compound & symmetry & case & measured & functional & mean atomic volume [Å³ per atom] \\
\hline
gamma-TeO2 & P212121 & - & volume = 15.23 Å³/atom (diffraction) & DFT (PBEsol) & 15.1 \\
HfGe2N4 & #122 & - & - & DFT (r2SCAN) & 11.7 \\
CsLaLuF7 & Amm2 & - & - & SOGGA & 18.6 \\
palladium diselenide (PdSe2) & #14 & -1% biaxial strain in the (001) plane & unstrained PdSe2 (Pbca): volume = 21.20 Å³/atom (diffraction) & rVV10 & 22.8 \\
CdTlAs3O6 & #146 & - & - & DFT (r2SCAN) & 19.7 \\
LaHgHfAs3 & #11 & - & - & DFT (r2SCAN) & 23.5 \\
TiMoN & #123 & - & - & PET-OMat-S (machine-learned potential) & 12.1 \\
ordered FeSn0.5Si1.5 & #107 & - & - & DFT (PBEsol) & 13.7 \\
Cu3AsSe4 & #215 & at 1 GPa & - & DFT (r2SCAN) & 21.1 \\
RbAlPH & P63mc & +1.5% biaxial strain in the (0001) plane & - & DFT (PBEsol) & 21.7 \\
Ca2Mg2AsTe2Cl & #44 & - & - & HSE03 & 27.4 \\
TiPtSi & #216 & - & - & PET-MAD-S 1.6 (machine-learned potential) & 16.8 \\
B4PAs2Sb & #160 & -0.5% biaxial strain in the (11-20) plane & - & DFT (r2SCAN) & 14.1 \\
Ti3Fe & #71 & - & - & optB88-vdW & 14.7 \\
zirconium germanate (ZrGeO4) & #65 & - & ZrGeO4 (I41/a): volume = 10.41 Å³/atom (diffraction) & DFT (PBEsol) & 11.1 \\
MgZn2Se2Te & #156 & - & - & BEEF-vdW & 27.3 \\
InGa2P3 & #25 & - & - & DFT (PBEsol) & 21.8 \\
ordered PbS0.4Se0.6 & #160 & - & - & PET-OMAD-S (machine-learned potential) & 35.0 \\
MgGa2Al2 & I4/mmm & - & - & r2SCAN+SOC & 18.6 \\
ScIn2AuO6 & #2 & - & - & hybrid DFT (HSE06) & 12.0 \\
ZrAl3-type Pd3In & #139 & - & - & HSEsol+SOC & 15.5 \\
TiTa3 & Immm & at 8 GPa & - & hybrid DFT (HSE06) & 17.1 \\
D022 vanadium trialuminide & - & - & - & DFT (PBEsol) & 14.4 \\
TiRuNiAl & F-43m & - & - & DFT (LDA) & 12.8 \\